Ti2CSe (P63/mmc)
functional: DFT (r2SCAN)
bulk elastic modulus: 172 GPa

Mg16Cr7N24Se (Pm)
functional: DFT (r2SCAN)
remark: the magnetic order is undecided
maximum atomic magnetic moment μ_max: 1.15 μB
saturation magnetic polarisation J_s: 0.16 T

(010)-oriented CaB2C6 surface (#42)
functional: DFT (r2SCAN)
remark: on (010), next to C and Ca
ΔE‡_diss(H2*, r²SCAN): 0.13 eV
final-state energy for H2 dissociation onto adjacent sites (r2SCAN): -0.25 eV
r2SCAN TS energy for H2 dissociation relative to the gas-phase molecule and clean surface: -0.10 eV

RbVO3 (#57)
functional: DFT (r2SCAN)
formation energy per atom: -2.55 eV per atom

ScMo2O6 (#14)
functional: hybrid DFT (HSE06)
calculated bandgap energy: 0.61 eV

MgZn7O8 (#156)
functional: DFT (r2SCAN)
energy separation to the next conduction band at the CBM: 4.55 eV
minimum VB1–VB2 splitting over states near the VBM: 0.00 eV
m_h* along the lightest direction: 1.76 mₑ
largest principal effective mass of holes: 3.07 mₑ
depth of the highest opposite-spin valence state below the valence band maximum: 0.00 eV
energy separation to the next band at the valence band maximum: 0.00 eV

MgZnSnO4 (#74)
functional: r²SCAN for the defects, against the other code's G0W0 band edges
p-type doping limit above the G0W0 VBM: 2.37 eV
n-type doping limit below the G0W0 CBM: -0.19 eV

AgGe3S8F48 (C2/m)
functional: r²SCAN+rVV10
formation energy per atom: -1.95 eV per atom

(102)-oriented SrMg6In2 surface (#123)
functional: DFT (r2SCAN)
E_surf: 0.72 J/m^2

CaV2O6 (#62)
functional: DFT (r2SCAN)
formation energy per atom: -2.80 eV per atom
lab value: CaV2O6 (C2/m): formation enthalpy = -2335.5 kJ/mol (298 K)

Ba8HfW16O51(TeO3)7 (Cm)
functional: DFT (r2SCAN)
theoretical density: 6.70 g/cm3
E_compound − E_competing phases: 12 meV per atom
energy of cohesion: 5.92 eV per atom

ZrO2 (Pca21), interstitial Ni
functional: the study of a defect (r²SCAN, against HSE06's band edges)
formation energy of the defect with the Fermi level at mid-gap, under growth conditions that favour it: 2.63 eV
interstitial formation energy at mid-gap (elemental reference): 2.63 eV

Mg36RuIr17 (#123)
functional: DFT (r2SCAN)
V/N: 16.5 Å^3/atom

CaMg9Au2 (#141)
functional: hybrid DFT (HSE06)
calculated bandgap energy: 0.00 eV

Bi2GeO5 (#36)
functional: r²SCAN+rVV10
formation energy per atom: -1.59 eV per atom

ZnGa2GeN4 (#31)
functional: HSE06+D3
calculated bandgap energy: 3.41 eV
lab value: ZnGa2GeN4 (alloy, P63mc): band gap = 3.02 eV